Computed values

Ca6CrSO7 in F-43m
functional: DFT-r2SCAN
magnetization M: 0.13 Bohr magnetons per atom

Gd2C in R-3m, -3% uniaxial strain along [0001], other dimensions held
functional: PBEsol+U
magnetization M: 5.15 Bohr magnetons per atom
experiment: unstrained Gd2C (anti-CdCl2-type layered rhombohedral, R-3m): saturation moment per atom 5.2 μB (single crystal, 2 K, vibrating sample magnetometry)

orthorhombic FeRh$_{6}$Pd in Pmm2
functional: DFT-PBEsol
remark: not the ground state
magnetization M: 0.46 Bohr magnetons per atom

Zn3InFeO6 in R3m
functional: DFT-PBEsol
magnetization M: 0.25 Bohr magnetons per atom